| Formula | Space group | Case | Theory | Remark | Result | experiment |
|---|---|---|---|---|---|---|
| monoclinic Au1 In6 Pd5(001) surface | P2/m, no. 10 | 14.0 Å film | DFT-PBEsol | - | WF 4.55 eV | - |
| rhombohedral Al4 Ir1 Ni2 Ru1 | R-3m, no. 166 | point defect Pt(Ir), 1 in 4 | DFT-HSE06 | - | electronic density of states near the Fermi level (within about 0.4 eV) 0.385 states/eV per atom | - |
| rhombohedral F6 Mn1 Sr1(11-20) surface | R-3m, no. 166 | 7.1 Å film | DFT-r2SCAN | - | largest on-site spin moment 2.542 μB | - |
| cubic Ge1 V6 W1 | Pm-3, no. 200 | - | r2SCAN+SOC | - | electronic density of states near the Fermi level (within about 0.4 eV) 0.861 states/eV per atom | - |
| tetragonal Cu3 In1 | I4/mmm, no. 139 | - | DFT-r2SCAN | - | electronic density of states near the Fermi level (within about 0.2 eV) 0.264 states/eV per atom; ⟨vF⟩ 12.87 10⁵ m/s | - |
| tetragonal Sn3 Y5(101) surface | I4/mcm, no. 140 | 5.4 Å film | DFT-PBEsol | - | electronic density of states near the Fermi level (within about 0.2 eV) 1.286 states/eV per atom | - |
| FeCoNi | P4/mmm | (110) surface, 6.9 Å film | optPBE-vdW | - | net magnetic moment μ 1.70 μB/atom | - |
| BaPdS2 | - | (110) film, about 11 Å thick, with Sr for the outermost Ba | TASK | - | computed energy gap 0.72 eV | - |
| triclinic As5 Ga2 In4 Sb1 | P1, no. 1 | neutral point defect V(In) (site 1 of 4), 24-atom cell | DFT-r2SCAN | - | average outward relaxation of the first-neighbor shell around the defect -0.180 Å; maximum change in position of a host atom 0.293 Å | - |
| monoclinic Al1 Bi1 S2 | C2/m, no. 12 | point defect Pb(Al), 1 in 8 | r2SCAN+SOC | doubtful | substitutional energy 3.59 eV | - |
| fergusonite LaNbO4 | C2/c | - | DFT-HSE06 | - | computed largest eigenvalue gap in the neighborhood of the Fermi level 5.293 eV; computed energy separation between the highest filled and lowest empty states 5.293 eV | optical gap 4.35 eV (from a fit that allows for excitons, at an unstated temperature, by diffuse reflectance, on a powder) |
| monoclinic ordered Mo0.5W2.5Ir2Ni | Cm, no. 8 | - | DFT-PBEsol | - | V/N 14.3 Å³ per atom | - |
| Hf2ZrTiO8 | P-42m | neutral F interstitial, 24-atom cell, from the pure elements | MS0 | doubtful: it includes the strain energy of another functional's geometry | formation energy 0.76 eV | - |
| monoclinic ordered Si1.5Ge0.5C(010) surface | Cm, no. 8 | 4.7 Å film | DFT-r2SCAN | - | WF 4.69 eV | - |
| cubic indium nitride | - | point defect Hg(In), 1 in 16 | DFT-HSE06 | - | computed largest eigenvalue gap in the neighborhood of the Fermi level 0.274 eV; computed energy separation between the highest filled and lowest empty states 0.000 eV | undoped InN (zincblende, F-43m): band gap 0.61 eV (direct) |
| gray arsenic | - | point defect Si(As), 1 in 54 | PET-OMAD-S+D3(BJ) (machine-learned potential) | doubtful: it relaxed to a cell whose proportions differ from the given one's by over 8% | substitutional energy 0.04 eV | - |